Ba4ZrTaRu2O12 (space group R-3m), +1% biaxial strain in the (0001) plane
functional: PBEsol
total magnetic moment per atom: 0.15 μB/atom

orthorhombic CH$_3$SiNO (space group Pnma), under biaxial strain of +2% in the (001) plane, other dimensions fixed
functional: HLE17
calculated direct gap E$_g$,dir: 6.941 eV

Rb2K2MgP2 (space group R-3m)
functional: PET-OMat-S (machine-learned potential)
E$_{form}$: -0.33 eV atom⁻¹

BaSr3O8 (space group Pmm2), +2.25% shear strain between [001] and [100]
functional: r2SCAN
median ħω of optical transitions: 9.927 eV
strain energy: 1.053 meV/atom
shear stress τ: 0.809 GPa

tetragonal Ba3 Mg4 Sr1 (space group P4/mmm)
functional: WC
N(E) within ~0.2 eV of E$_F$: 0.861 states/eV per atom

cubic Co1 Si1 Ta1 (space group F-43m)
functional: WC
remark: doubtful
hole conductivity effective mass (directional harmonic mean): 0.648 m0

cubic Co1 H6 Rb3 (space group Fm-3m), +2.4% biaxial strain parallel to (111)
functional: B1WC
calculated direct gap E$_g$,dir: 3.817 eV
median ħω of optical transitions: 8.651 eV

orthorhombic Al6 Cu1 Ni3 Pt2 (space group Amm2)
functional: PET-OMat-S (machine-learned potential)
remark: without LO-TO splitting
highest-frequency Γ mode without LO–TO splitting: 350 cm⁻¹

orthorhombic C$_{10}$H$_4$F$_2$O$_2$S (space group Pnma), at a pressure of 1.5 GPa
functional: HSE06+D3
calculated electronic band gap: 4.26 eV

LiSb3O4Cl2 (space group Amm2)
functional: r2SCAN+D4
V/N: 16.3 Å^3/atom

CClN (space group Pmmn), at 1.5 GPa
functional: HSE06+D3
calculated direct gap E$_g$,dir: 7.442 eV
hole conductivity effective mass (directional harmonic mean): 3.664 m0

CuMnO2 (space group R-3m)
functional: r2SCAN
V/N: 11.5 Å^3/atom
lab value: CuMnO2 (C2/m): volume = 11.38 Å³/atom (diffraction)

trigonal Cd2 Pb2 S1 Se3 (space group P3m1)
functional: PET-OMAD-S (machine-learned potential)
V/N: 31.5 Å^3/atom

AgInSn (space group R3m)
functional: r2SCAN
N(E) within ~0.2 eV of E$_F$: 0.447 states/eV per atom
Fermi-surface average of v$_F$: 9.930 10⁵ m/s

Ga3Al3P4N2 (space group P3m1)
functional: PET-OMAD-S (machine-learned potential)
incompressibility: 101 GPa

monoclinic S1 Se1 Si1 (space group P2$_1$/c), under uniaxial strain of +2% in the [001] direction, other dimensions fixed
functional: PET-OMAD-S+D3(BJ) (machine-learned potential)
strain energy: 2.030 meV/atom
uniaxial stress σ (positive in tension): 1.403 GPa